1. GaCuSi2O6 [No. 146], at 5 GPa: r2SCAN (remark: doubtful) harmonic mean of the directional hole effective masses 4.524 m0
2. CTe2 [No. 60]: evGW0@r2SCAN calculated smallest direct gap 2.488 eV
3. zirconium tin platinum selenide (ZrSnPtSe6) [No. 156]: HSE06+D3(BJ) calculated smallest direct gap 1.461 eV
4. O [No. 12], at 6 GPa: PBEsol+D3(BJ) mean atomic volume 9 Å^3/atom
5. Ga6BN2As5 [No. 8]: r2SCAN mean atomic volume 18 Å^3/atom
6. Sc2V3Rh intermetallic [No. 166]: AM05 DOS within ~0.2 eV of E_F 1.586 states/eV per atom
7. Rb3CoH6 [Fm-3m], -1.2% biaxial strain in the (111) plane: HSE06 calculated energy band gap 4.5 eV
8. CaVSe3 [Pnma]: OFR2 total magnetic moment per atom 0.2 Bohr magnetons per atom
9. CS2 [P42/mnm]: LDA (remark: without LO-TO splitting) highest phonon wavenumber at q = 0 (without LO–TO splitting) 1526 cm-1; vs measured: CS2 (Cmce): highest zone-centre phonon 1530 cm⁻¹ (ATR infrared)
10. In4NAs3 [No. 25], +0.75% biaxial strain in the (001) plane: AM05 calculated energy band gap 0.0 eV
11. Na2Se [Cmcm], on the lattice of Ag2Se: PBEsol bulk elastic modulus 32 GPa
12. vanadium selenide (V2Se) [No. 129], +2.4% uniaxial strain along [001], other dimensions held: r2SCAN+D3(BJ) calculated energy band gap 0.0 eV
13. C28H14Cl2N4 [P-1]: vdW-DF2 mean atomic volume 11 Å^3/atom; vs measured: volume 11.19 Å³/atom (274 K, diffraction)
14. ReTa2S2Se4 [No. 156]: LDA (remark: doubtful: it includes the strain energy of another functional's geometry) ΔE_f -0.7 eV atom⁻¹
15. Ca2PdAu3Ga2 [P3m1]: LAK (remark: doubtful: it includes the strain energy of another functional's geometry) ΔE_f -0.6 eV atom⁻¹
16. Pd8Ag [I4/mmm]: GFN1-xTB (tight binding) softest optical mode frequency at q = 0 (negative if unstable) -35.16 cm-1
17. Hf6CoGa2 intermetallic [No. 189], at 4 GPa: PBEsol power reflection coefficient at 589 nm 51.45 %, optical constant n at 589 nm 3.511, k (589 nm) 2.929, optical constant n at 193 nm 1.633, k (193 nm) 2.183
18. C5H8Se3 [C2/c]: LDA CBM effective mass 2.26 m0
19. Hg2STe [No. 122]: HSE06 calculated energy band gap 0.0 eV
20. magnesium molybdenum oxide (Mg2MoO5) [No. 63], at 10 GPa: MACE-MPA-0 (machine-learned potential) mean atomic volume 11 Å^3/atom
21. titanium zirconium tungsten carbide (TiZrW2C4) [No. 10]: RPA@r2SCAN ΔE_f -0.5 eV atom⁻¹
22. indium gallium phosphide (InGa4P5) [No. 8]: PBEsol (remark: doubtful) CBM effective mass 0.30 m0
23. lanthanum lutetium oxide (LaLuO3) [No. 156], -1.6% biaxial strain in the (11-20) plane: PBEsol CBM effective mass 1.07 m0
24. Ti3Cu2Al intermetallic [No. 123]: r2SCAN lattice parameter a 2.816 Å, c 11.14 Å, calculated density 5.598 g/cm^3, mean NN distance 2.699 Å
25. manganese iron boride (MnFe7B8) [No. 8]: PBEsol total magnetic moment per atom 0.6 Bohr magnetons per atom
26. hafnium titanium carbide (HfTi2C2) [No. 156], at 10 GPa: r2SCAN DOS within ~0.2 eV of E_F 0.340 states/eV per atom
27. FeLuSrBaO6 [No. 216]: TM maximum local spin moment 2.330 μ_B
28. magnesium silver manganese oxide (MgAg2MnO4) [No. 10]: PBEsol+SOC maximum local spin moment 2.746 μ_B, maximum absolute local orbital moment 0.019 μ_B
29. iron ruthenium antimonide (FeRu6Sb) [No. 123], on the lattice of FeNi6Sb: r2SCAN DOS within ~0.2 eV of E_F 0.746 states/eV per atom
30. ZnPo [No. 186]: LDA θ_D from elastic constants 151.7 K
31. hafnium titanium silicide (HfTi3Si4) [No. 47], -3% uniaxial strain along [100], other dimensions held: r2SCAN mean NN distance 2.601 Å, minimum first-shell distance around Si 2.571 Å, longest Si–neighbour distance in the first coordination sphere 2.921 Å
32. rubidium magnesium copper telluride (RbMgCuTe2) [No. 119], +1% uniaxial strain along [110]: PBEsol (remark: doubtful) harmonic mean of the directional hole effective masses 0.482 m0